First-principles data

In the lab, YAlO3 (Pnma) shows a formation enthalpy of -1813.4 kJ/mol (perovskite, 298 K). GGA-PBE gives orthorhombic YAlO3 (yttrium monoaluminate) (#62) a formation energy per atom of -3.3 eV/atom.

r²SCAN predicts that trigonal Th3C (#164) has a volume of 26 Å³ per atom.

r2SCAN+rVV10 predicts that pyroxene-type BiGaO3 has a calculated density of 7.92 g/cc, an E_hull (compound itself excluded from the hull) of 16 meV atom⁻¹ and an E_coh of 4.57 eV/atom.

r2SCAN+rVV10 gives orthorhombic Cs2SnI4 (#64) a net spin moment of 0.0 μB/atom.

r2SCAN+rVV10 gives HP-rubidium triborate a formation energy per atom of -2.6 eV/atom.

r²SCAN predicts that Li5Sn2 (R-3m) has a theoretical band gap of 0.0 eV.

r2SCAN+U+rVV10 gives monoclinic MgMnWBr7 (#3) a calculated density of 4.31 g/cc.

r²SCAN gives YbIr3B2 (P6/mmm) a calculated density of 16.13 g/cc, an E_hull (compound itself excluded from the hull) of -15 meV atom⁻¹, an E_coh of 6.66 eV/atom and a total DOS at the Fermi energy of 0.76 per eV per atom.

r²SCAN gives LaMg2Ni (Cmcm) a calculated density of 4.58 g/cc, an E_hull (compound itself excluded from the hull) of -14 meV atom⁻¹, an E_coh of 3.21 eV/atom and a total DOS at the Fermi energy of 0.61 per eV per atom.

r2SCAN+U gives tetragonal MnNbSbO6 (#102) a volume of 12 Å³ per atom.

r2SCAN+rVV10 predicts that gadolinium orthoaluminate perovskite has a net spin moment of 0.0 μB/atom.

As measured, Ta (P-421m) has a volume of 18.34 Å³/atom (diffraction). GGA-PBE predicts that cubic Ta (elemental tantalum) (#223) (spin-paired calculation) has a volume of 19 Å³ per atom.

r²SCAN gives rhombohedral K2La2MnO5 (#160) a formation energy per atom of -2.6 eV/atom.

r2SCANh predicts that triclinic Mg2SnP2Te (#1) has a theoretical smallest direct band-gap energy Eg,dir of 2.13 eV and a calculated density of 3.60 g/cc.

r2SCAN+rVV10 gives CrWSi4N8 (P-6m2) a bulk modulus of 133 GPa.

HSE predicts that HoErN2 (R-3m) (remark: 4f levels left out) has a theoretical smallest direct band-gap energy Eg,dir of 1.34 eV.